{"compound": "MoRe", "space_group": "#35", "method": "PW91", "calculated band gap [eV]": 0.00, "observed": "MoRe (phase not stated): band gap 0 eV (a metal, no gap)"}
{"compound": "Ca₂O₄Ru", "space_group": "#64", "system": "biaxially strained by -2% in the (001) plane", "method": "PET-OMat-S (machine-learned potential)", "volume [Å3/atom]": 12.5, "observed": "unstrained Ca2O4Ru (Pbca): volume 12.69 Å³/atom (diffraction)"}
{"compound": "Al₂Ga₃InN₆", "space_group": "#8", "method": "WC", "remark": "doubtful: it includes the strain energy of another functional's geometry", "ΔHf [eV atom⁻¹]": -0.70}
{"compound": "Pt₂S₆Sn", "space_group": "#164", "system": "biaxially strained by +2% in the (0001) plane", "method": "PBE+D3(BJ)", "volume [Å3/atom]": 19.3}
{"compound": "ordered HfS₁.₅Te₀.₅", "space_group": "#156", "method": "vdW-DF-C09", "volume [Å3/atom]": 23.5}
{"compound": "orthorhombic perovskite BaO₃Ti", "system": "biaxially strained by -1.6% in the (001) plane", "method": "PET-MAD-S 1.6+D3(BJ) (machine-learned potential)", "volume [Å3/atom]": 12.5, "observed": "unstrained BaO3Ti (Amm2): volume 12.85 Å³/atom (diffraction)"}
{"compound": "gamma′-AlNi₃", "method": "EAM (force field)", "G_Hill [GPa]": 43.52, "modulus of elasticity (Hill average) [GPa]": 115.8, "C11 [GPa]": 146.2, "C12 [GPa]": 98.28, "C44 [GPa]": 64.85, "observed": "shear modulus 77.8 GPa (L1_2), Young's modulus 203.1 GPa (L1_2), C11 227 GPa (γ'), C12 148.6 GPa (cubic L12, single crystal), C44 125.8 GPa (cubic, single crystal)"}
{"compound": "ordered MgSe₀.₅Te₀.₅", "space_group": "#31", "method": "GGA-PBEsol", "Debye temperature (elastic) [K]": 203.5}
{"compound": "Al₂BaO₆Sn", "space_group": "#123", "method": "MACE-MPA-0 (machine-learned potential)", "volume [Å3/atom]": 11.3}
{"compound": "O₆Sb₂Sn", "space_group": "#146", "method": "MACE-MPA-0+D3(BJ) (machine-learned potential)", "ΔHf [eV atom⁻¹]": -1.46}
{"compound": "ordered CaMg₁.₇₅Zn₀.₂₅", "space_group": "#38", "system": "biaxially strained by +1% in the (001) plane", "method": "LDA", "calculated band gap [eV]": 0.00}
{"compound": "Sb2As2Se3Te3", "space_group": "Pm", "system": "-2.4% uniaxial strain along [100]", "method": "PBE+D3(BJ)", "volume [Å3/atom]": 27.5}
{"compound": "In2Ga2SeTe3", "space_group": "Pmm2", "system": "+1.5% shear strain between [001] and [100]", "method": "r²SCAN", "D(E) averaged from about 0.2 eV below to about 0.2 eV above EF [states/eV per atom]": 0.396, "elastic strain energy [meV atom⁻¹]": 0.384, "shear stress τ [GPa]": 0.319}
{"compound": "ordered Si₀.₅Ge₀.₅", "space_group": "#44", "system": "biaxially strained by -0.5% in the (001) plane", "method": "LDA", "volume [Å3/atom]": 21.6}
{"compound": "LuS", "space_group": "#194", "method": "r²SCAN", "volume [Å3/atom]": 19.6, "observed": "LuS (Fm-3m): volume 18.82 Å³/atom (diffraction)"}
{"compound": "tetragonal HfO₂", "system": "-3% (001) biaxial strain, out-of-plane dimension fixed", "method": "GGA-PBE", "calculated band gap [eV]": 4.53, "observed": "unstrained HfO2 (phase not stated): band gap 5.6 eV"}